Formula; Space group; Case; Method; Remark; Mean atomic volume [Å³ per atom]; measured
Ge5SnSiC5; Pm, No. 6; -1% [010] uniaxial strain; GGA-PBEsol; -; 14; -
ordered Hf0.5Ti0.5Si2; Amm2, No. 38; -2.4% isotropic strain within the (010) plane; MACE-MPA-0 (machine-learned potential); -; 15; -
rocksalt GeSe; -; pressurized to 2 GPa; GGA-PBEsol; -; 21; GeSe (Pnma) at ambient pressure: volume 22.57 Å³/atom (diffraction)
Ge2As2STe4; R3m, No. 160; +2% isotropic strain within the (0001) plane; DFT-LDA; -; 26; -
PbSi3C3Sn; P3m1, No. 156; -; GGA-PBE; -; 16; -
Ti5SnN6; C2/m; -; PET-OMat-S (machine-learned potential); -; 10; -
CsGaOSe; Pmm2, No. 25; -; GGA-PBE; -; 27; -
MnPdCo2; P4mm; +1.5% uniaxial strain along [001]; GGA-PBE; -; 13; -
TiTaRu2; P4/mmm, No. 123; +2% isotropic strain within the (110) plane; AM05; -; 15; -
Ga2PSb; Pmm2; -; r²SCAN; -; 24; -
HfMo3S8; P-6m2, No. 187; -; GFN1-xTB (tight binding); doubtful: it relaxed to a cell whose proportions differ from the given one's by over 8%; 19; -
SiO2; Cc; at 2 GPa; Tersoff (force field); -; 15; SiO2 (Cc) at ambient pressure: volume 14.65 Å³/atom (diffraction)
ScFeCo2; R-3m, No. 166; -; GGA-PBE; -; 13; -
diamond (C); -; +3% isotropic strain within the (110) plane; GFN1-xTB (tight binding); -; 6; unstrained C (Fd-3m): volume 5.67 Å³/atom (323 K, diffraction)
rock-salt PbSe; Fm-3m; -0.8% biaxial strain in the (001) plane; PET-OMat-S (machine-learned potential); -; 30; unstrained PbSe (Fm-3m): volume 28.71 Å³/atom (diffraction)
L11 CoPt; R-3m; at 12 GPa; PET-OMat-S (machine-learned potential); -; 13; CoPt (P4/mmm) at ambient pressure: volume 13.34 Å³/atom (diffraction)